We ran r2SCAN on trigonal CrMoN₂ (P3m1, trigonal) (P3m1 order with 19% unlike pairs) and found that its DOS near EF (about ±0.4 eV) is 0.602 states/eV per atom.
When trigonal Se (P3₁21, trigonal) is calculated with r2SCAN+D3(BJ), the energy relative to the C2/m phase is -192.5 meV/atom.
When monoclinic HfO2 (P21/c) is calculated with r2SCAN+rVV10 (remark: doubtful), the orientationally averaged effective hole mass (harmonic average) is 2.690 m0.
We ran PBE on tetragonal Sr₂TiHfO₆ (I4/m, tetragonal) and found that its heat of formation is -3.21 eV atom⁻¹.
When orthorhombic MgZrO₃ (Amm2, orthorhombic) is calculated with LDA, the lattice parameter a is 3.850 Å, the b is 5.615 Å, the unit-cell edge length c is 6.348 Å, the ρ_calc is 3.958 g/cm³ and the mean nearest-neighbour distance is 1.942 Å.
When orthorhombic MnFeRuNi₅ (Pmm2, orthorhombic) is calculated with PBEsol, the theoretical band gap is 0.00 eV.
Experimentally, unstrained ZnRh2O4 (Fd-3m) has a volume of 11.12 Å³/atom (diffraction). When cubic ZnRh₂O₄ (Fd-3m, cubic) (-2% biaxial strain in the (001) plane) is calculated with CHGNet 0.3.0 (machine-learned potential), the volume per atom is 11.4 A^3/atom.
As measured, RuO2 (P42/mnm) has a formation enthalpy of -313.5 kJ/mol (298.15 K, solid-electrolyte emf with measured heat capacities). We ran r2SCAN on tetragonal RuO₂ (I4₁/amd, tetragonal) and found that its heat of formation is -1.00 eV atom⁻¹.
Experiment gives Fe (Im-3m) a shear modulus of 83 GPa (298 K), a Young's modulus of 205 GPa (polycrystal, mean of compiled measurements), a C11 of 241 GPa (α, 298 K), a C12 of 134.7 GPa (α, single crystal) and a C44 of 118 GPa (cubic, single crystal, 298 K, adiabatic). When cubic Fe (Im-3m, cubic) (started as bcc) is calculated with MEAM (force field), the G_VRH is 86.20 GPa, the Hill-averaged Young's modulus is 221.9 GPa, the elastic tensor component C11 is 242.3 GPa, the elastic tensor component C12 is 139.0 GPa and the elastic tensor component C44 is 121.5 GPa.
When orthorhombic In₃GaPSb₃ (Amm2, orthorhombic) is calculated with PET-MAD-S 1.6 (machine-learned potential), the lowest zone-center optical phonon frequency (negative if imaginary) is 37.38 1/cm.
We ran PBE on monoclinic Er₄NiBiSb₈ (C2/m, monoclinic) and found that its volume per atom is 26.3 A^3/atom.
We ran PBE+D3(BJ) on Cd5S2Se2Te (I-4m2) and found that its orientationally averaged effective hole mass (harmonic average) is 0.186 m0.
Measurements on unstrained YNiO3 (phase not stated) find an ordered moment of 1.4 μB (for Ni, Ni2+ site, expanded octahedra, neutron diffraction). When YNiO3 (R-3c) (on the lattice of LaNiO3) is calculated with revPBE, the DOS near EF (about ±0.2 eV) is 0.224 states/eV per atom, the DOS spin polarization near EF is 23.95 % and the maximum site-projected spin moment is 0.769 μB.
Experimentally, SiC (P63mc) has a band gap of 3.2 eV (4H, indirect). We ran r2SCAN+D4 on 4H-SiC and found that its theoretical band gap is 2.61 eV.
We ran PBEsol on monoclinic MgBiSbSe₄ (C2/m, monoclinic) and found that its theoretical minimum direct band gap is 1.091 eV.
When trigonal MnFe₂ (P-3m1, trigonal) is calculated with r2SCAN, the theoretical band gap is 0.00 eV.
When tetragonal AlTaO₄ (P-4m2, tetragonal) is calculated with PBE, the theoretical minimum direct band gap is 2.985 eV.
When trigonal InGaAlAs₃ (P3m1, trigonal) is calculated with GFN1-xTB (tight binding), the lowest zone-center optical phonon frequency (negative if imaginary) is 14.28 1/cm.
We ran CHGNet 0.3.0 (machine-learned potential) on tetragonal CoNi₂Al₃ (P4/mmm, tetragonal) (+2% biaxial strain in the (001) plane, other dimensions held) and found that its energy relative to the unstrained structure is 10.22 meV/atom and its average of the two in-plane principal stresses (tension taken as positive) is 6.535 GPa.
When monoclinic Ga₄PAsSb₂ (Cm, monoclinic) (-1.6% biaxial strain in the (001) plane) is calculated with PBEsol, the longest As bond length in the first coordination shell is 2.457 Å and the lattice strain Δd/d0 of the (001) planes is 1.204 %.
When Sc3InN4 (C2/m) (C2/m order with 46% unlike pairs) is calculated with SevenNet-0 (machine-learned potential), the total energy minus that of the C2/m configuration in which 42% of pairs are unlike is 5.377 meV/atom.
We ran vdW-DF2 on Ti4ZnSnC2 (P-6m2) and found that its volume per atom is 15.5 A^3/atom.
We ran PBE on cubic Li₂AuBi (Fm-3m, cubic) and found that its theoretical band gap is 0.00 eV.
When HfTiCN (P3m1) is calculated with PW91, the volume per atom is 11.2 A^3/atom.
When NaLiTa2O6 (Pmm2) is calculated with PBEsol (remark: doubtful), the orientationally averaged effective hole mass (harmonic average) is 1.692 m0.
When trigonal InGaNAs (P3m1, trigonal) (+0.8% biaxial strain in the (0001) plane) is calculated with PBEsol (remark: doubtful), the energy relative to the unstrained structure is 0.745 meV/atom.
We ran PBE+D3(BJ) on hexagonal MoSSe (P-6m2, hexagonal) (-1.6% biaxial strain in the (0001) plane) and found that its volume per atom is 18.0 A^3/atom.
We ran SevenNet-0 (machine-learned potential) on rhombohedral ScNbC₂ (R-3m, rhombohedral) (+0.5% biaxial strain in the (0001) plane) and found that its energy relative to the unstrained structure is 0.702 meV/atom and its average of the two in-plane principal stresses (tension taken as positive) is 1.818 GPa.
As measured, NbN (P63/mmc) has a volume of 10.55 Å³/atom (diffraction). When anti-NiAs-type NbN (started as NiAs type) is calculated with AM05, the volume per atom is 10.8 A^3/atom.
We ran PBEsol on trigonal HgCd₃S₂Se₂ (P3m1, trigonal) (+1% biaxial strain in the (0001) plane) and found that its lattice strain Δd/d0 of the (0001) planes is -0.920 %.
When a sheet of ReTe₂ is calculated with MACE-MPA-0 (machine-learned potential) (remark: without LO-TO splitting), the ω_max(Γ) is 147 1/cm.
In experiments on unstrained ZnSe (sphalerite, F-43m), the band gap is 2.58 eV (at Γ). When tetragonal ZnSe (P4/nmm, tetragonal) (+3% biaxial strain in the (001) plane) is calculated with revPBE+D3(BJ), the theoretical minimum direct band gap is 0.839 eV.